In the lab, SiO2 (P3221) shows a volume of 13.03 Å³/atom (diffraction).
Q: What does r²SCAN give for tetragonal silica (space group #122)?
A: The volume is 14.9 Å³/atom.

Q: What does r²SCAN give for Ba3CoTa2O9 (space group P-3m1)?
A: The volume is 13.7 Å³/atom.

Q: What does r²SCAN give for NbMo6S8 (space group P-1)?
A: The volume is 18.7 Å³/atom.

Q: What does r²SCAN give for monoclinic InAs₃O₉ (space group #14)?
A: The volume is 16.4 Å³/atom.

Q: What does HSE give for orthorhombic GeW₂O₈ (space group #19)?
A: The volume is 14.6 Å³/atom.

Q: What does r²SCAN give for triclinic LiNiAlBr₆ (space group #2)?
A: The volume is 29.5 Å³/atom.

Q: What does r2SCAN+rVV10 give for tetragonal ThZnSbN (space group #129)?
A: The volume is 20.8 Å³/atom.

Task: estimate the r²SCAN result for trigonal K₂Pb₂Si₂O₇ (space group #164).
Answer: volume 16.3 Å³/atom

Task: estimate the r²SCAN result for orthorhombic Lu₅Sc₅Ir₈Si₂₀ (space group #38).
Answer: volume 16.8 Å³/atom

Q: What does r2SCAN+rVV10 give for Ca3CdSe4 (space group I4/mmm)?
A: The volume is 25.1 Å³/atom.

Task: estimate the r²SCAN result for tetragonal Cu₂Ni₈Te₉ (space group #75).
Answer: volume 22.6 Å³/atom

Task: estimate the r2SCANh result for rhombohedral Sc₂Zr₃Ir₃Cu₂Sn₂Sb₃ (space group #160).
Answer: volume 20.5 Å³/atom

When SbBr3 (Pnma) is measured, the volume is 34.31 Å³/atom (diffraction).
Task: estimate the r2SCAN+rVV10 result for β-antimony tribromide.
Answer: volume 33.2 Å³/atom

Task: estimate the r²SCAN result for Fe8AuAl (space group P4/mmm).
Answer: volume 12.6 Å³/atom

Task: estimate the r²SCAN result for orthorhombic TmAuS₂ (space group #62).
Answer: volume 23.0 Å³/atom

Task: estimate the r2SCAN+rVV10 result for tetragonal AgGa₅S₈ (space group #81).
Answer: volume 21.0 Å³/atom

Q: What does HSE give for hexagonal Rb₅Ti₄O₆F₉ (space group #194)?
A: The volume is 14.6 Å³/atom.

When ZrCl4 (P2/c) is measured, the volume is 27.82 Å³/atom (diffraction).
Q: What does r2SCAN+rVV10 give for monoclinic zirconium tetrachloride (space group #14)?
A: The volume is 26.6 Å³/atom.

Task: estimate the r²SCAN result for rhombohedral ZrGeO₃ (space group #148).
Answer: volume 16.5 Å³/atom

Q: What does r²SCAN give for cubic TlBa₂NbO₆ (space group #225)?
A: The volume is 15.0 Å³/atom.

When Ta2O5 (Pmmm) is measured, the volume is 12.73 Å³/atom (diffraction).
Q: What does HSE give for tetragonal tantalum pentoxide (space group #139) (no spin)?
A: The volume is 14.1 Å³/atom.

Task: estimate the r2SCAN+rVV10 result for spinel ZnSc₂Se₄.
Answer: volume 23.5 Å³/atom

Task: estimate the GGA-PBEsol result for monoclinic Rh₆CuIn₅ (space group #12).
Answer: volume 15.6 Å³/atom

Q: What does HSE give for Ba3HfO5 (space group P3121)?
A: The volume is 18.7 Å³/atom.